Calculated properties

We ran DFT-LDA on MoWTi2O8 (Cm) and found that its average volume per atom is 12 Å³/atom.
When ordered Ta0.2Nb0.8N (P-6m2) (+1% uniaxial strain along [11-20]) is calculated with PET-OMat-S (machine-learned potential), the average volume per atom is 11 Å³/atom.
We ran DFT (PBEsol) on CdSnO3 (R32) and found that its average volume per atom is 13 Å³/atom.
When GaAl3O6 (R3) is calculated with DFT (r2SCAN), the average volume per atom is 9 Å³/atom.
We ran MACE-MPA-0 (machine-learned potential) on Ni9PdPt2 (P4/mmm) and found that its average volume per atom is 12 Å³/atom.
When Ga3P2As (Cc) is calculated with MACE-MPA-0+D3(BJ) (machine-learned potential), the average volume per atom is 21 Å³/atom.
We ran DFT (PBEsol) on ZrTi2N3 (P-3m1) and found that its average volume per atom is 10 Å³/atom.
When CSi3 (R-3m) is calculated with GFN1-xTB (tight binding), the average volume per atom is 17 Å³/atom.
When BiO3Ti (R3m) is calculated with DFT-LDA, the average volume per atom is 12 Å³/atom.
We ran DFT (PBE) on Hf2SiGe (Pmmm) and found that its average volume per atom is 18 Å³/atom.
When CaGa4O7 (C2/c) (-2% biaxial strain in the (001) plane) is calculated with GFN1-xTB (tight binding), the average volume per atom is 13 Å³/atom. In the lab, unstrained CaGa4O7 (C2/c) shows a volume of 13.36 Å³/atom (diffraction).
When tetragonal perovskite O3PbTi (at 10 GPa) is calculated with DFT (PBEsol), the average volume per atom is 12 Å³/atom. In the lab, O3PbTi (P4mm) at ambient pressure shows a volume of 12.63 Å³/atom (diffraction).
When L12 TaCo3 (Pm-3m) is calculated with DFT (PBE), the average volume per atom is 12 Å³/atom. In the lab, it shows a volume of 12.36 Å³/atom (diffraction).
We ran LAK on Cd3S2Se (I-4m2) and found that its average volume per atom is 28 Å³/atom.
We ran DFT (PBEsol) on As4CsFe4Rb (C2/m) (spins ferromagnetic) and found that its average volume per atom is 20 Å³/atom.
We ran DFT (PBEsol) on SnSiO4 (P21) (+2.4% uniaxial strain along [100]) and found that its average volume per atom is 15 Å³/atom.